Within GGA-PBEsol, the neutral F interstitial in monoclinic AlIn3P3As in Cm (32-atom simulation cell) is found to have a theoretical widest gap near the Fermi level of 0.897 eV and a theoretical gap between filled and empty levels of 0.000 eV. SnF3 in C2/c was studied in r²SCAN-L, where its theoretical widest gap near the Fermi level equals 3.563 eV and its theoretical gap between filled and empty levels equals 3.563 eV. Within HSE, triclinic TiZr2GeO8 in P1 is found to have a theoretical widest gap near the Fermi level of 4.709 eV and a theoretical gap between filled and empty levels of 4.709 eV. A W-on-Ta substitution in rhombohedral TaLa2KO6 in R3 (1/4 substitution) was studied in GGA-PBEsol, where its theoretical widest gap near the Fermi level equals 2.800 eV and its theoretical gap between filled and empty levels equals 0.219 eV. Within GW (G₀W₀@PBEsol), orthorhombic Pt3MgO6 in Cmmm is found to have a theoretical widest gap near the Fermi level of 1.177 eV and a theoretical gap between filled and empty levels of 1.177 eV. Within r²SCAN, triclinic ZnCu2SiSSe3 in P1 is found to have a theoretical widest gap near the Fermi level of 1.012 eV and a theoretical gap between filled and empty levels of 1.012 eV. Within AK13, monoclinic GaAl4P3As2 in Cm is found to have a theoretical widest gap near the Fermi level of 2.521 eV and a theoretical gap between filled and empty levels of 2.521 eV. Within HSE, a S-on-Se substitution (3-fold site) in a sheet of Bi2Se2Te (S doping level: 25%) is found to have a theoretical widest gap near the Fermi level of 1.438 eV and a theoretical gap between filled and empty levels of 1.438 eV. A neutral missing Mg atom in tetragonal Ag2MgSiS4 in I-42m (32-atom simulation cell) was studied in r²SCAN (remark: doubtful: the moment doesn't fit the electron count, so bands are partly filled on this k-mesh), where its theoretical widest gap near the Fermi level equals 1.762 eV and its theoretical gap between filled and empty levels equals 0.000 eV. Within GGA-PBEsol, B5PAs2Sb2 in Imm2 is found to have a theoretical widest gap near the Fermi level of 0.289 eV and a theoretical gap between filled and empty levels of 0.289 eV. Within MS0, orthorhombic Al3In5Sb8 in Amm2 is found to have a theoretical widest gap near the Fermi level of 0.535 eV and a theoretical gap between filled and empty levels of 0.535 eV. Within r²SCAN+rVV10, alpha-V2O5 is found to have a theoretical widest gap near the Fermi level of 2.036 eV and a theoretical gap between filled and empty levels of 2.036 eV. In experiments on V2O5 (Pmmn), the band gap is 2.2 eV (indirect). Within DD-PBE0, an As-on-Te substitution (5-fold site) in orthorhombic PtNa2Te2 in Cmc21 (1/12 substitution) (remark: doubtful) is found to have a theoretical widest gap near the Fermi level of 0.561 eV. A Se-on-O substitution (site 3 of 3) in C-type Lu2Si2O7 (1/28 substitution) was studied in r²SCAN+rVV10, where its theoretical widest gap near the Fermi level equals 4.186 eV and its theoretical gap between filled and empty levels equals 4.186 eV. Measurements on undoped Lu2Si2O7 (C2/m) find an optical gap of 7.15 eV (10 K, exciton peak in synchrotron VUV luminescence excitation). Within HSE, an Al-on-Zn substitution in orthorhombic ZnMgS2 in Pmn21 (1/16 substitution) is found to have a theoretical widest gap near the Fermi level of 3.604 eV and a largest spin moment on one atom of 0.023 μB. monoclinic SnCdGeO5 in C2/c was studied in DD-PBE0, where its theoretical widest gap near the Fermi level equals 4.325 eV and its theoretical gap between filled and empty levels equals 4.325 eV. Bi substituting for Se in Rb2CdSe2O6 in R-3m (1 in 6) was studied in HSE, where its theoretical widest gap near the Fermi level equals 3.405 eV, its theoretical gap between filled and empty levels equals 1.592 eV, its net spin moment of the cell equals 1 μB and its largest spin moment on one atom equals 0.243 μB. When undoped Rb2CdSe2O6 (R-3m) is measured, the band gap is 4.75 eV (powder, UV-vis diffuse reflectance). Within DD-r²SCANH, a Bi-on-Se substitution (next to 4 Zn) in trigonal Zn2Cd2SSe3 in P3m1 (1/12 substitution) (remark: doubtful: the k-mesh, or the interpolation on it, may be too coarse) is found to have a theoretical widest gap near the Fermi level of 0.915 eV. Within B3LYP, ε-VPO5 in Cc is found to have a theoretical widest gap near the Fermi level of 3.484 eV and a theoretical gap between filled and empty levels of 3.484 eV. Within HSEsol, rhombohedral BiScBa2O6 in R-3 is found to have a theoretical widest gap near the Fermi level of 3.419 eV and a theoretical gap between filled and empty levels of 3.419 eV. A neutral Ag interstitial in orthorhombic AgNa2P in Cmcm (32-atom simulation cell) was studied in GGA-PBEsol, where its theoretical widest gap near the Fermi level equals 0.648 eV and its theoretical gap between filled and empty levels equals 0.000 eV. beta-HgS in F-43m was studied in HISS, where its theoretical widest gap near the Fermi level equals 0.817 eV and its theoretical gap between filled and empty levels equals 0.817 eV. Measurements on HgS (F-43m) find an optical gap of 0.54 eV (film, absorption edge from transmission and reflection). Within r²SCAN, a neutral missing N atom (site 3 of 3) in tetragonal Al3In2N5 in I-4m2 (50-atom simulation cell) is found to have a theoretical widest gap near the Fermi level of 2.337 eV and a theoretical gap between filled and empty levels of 0.000 eV. An Al-on-Hg substitution in tetragonal HgCd2MgTe4 in I-42m (1/4 substitution) was studied in r²SCAN+D3(BJ)-ATM, where its theoretical widest gap near the Fermi level equals 1.306 eV and its theoretical gap between filled and empty levels equals 0.000 eV.